AM05 predicts that BaAsSi (P-6m2) has a volume per atom of 26.7 Å3/atom.
GGA-PBEsol gives Y3Zr2N4 (P-3m1) a volume per atom of 14.8 Å3/atom.
GGA-PBEsol gives Nb3Ru2Mo2 (R-3m) a volume per atom of 15.6 Å3/atom.
HSE12s predicts that SrAgIn (Imm2) has a volume per atom of 28.3 Å3/atom.
CAM-B3LYP gives HgTe (F-43m) (-2.4% biaxial strain in the (001) plane) a volume per atom of 34.6 Å3/atom. Experimentally, unstrained HgTe (F-43m) has a volume of 33.50 Å³/atom (diffraction).
GGA-PBEsol gives double perovskite strontium aluminum tantalate (Fm-3m) (uniaxially strained by +1.2% along [001]) a volume per atom of 11.8 Å3/atom.
optB88-vdW predicts that RuPt (P4/mmm) has a volume per atom of 14.8 Å3/atom.
SCAN+rVV10 predicts that CaGeSe2 (Pm) has a volume per atom of 25.0 Å3/atom.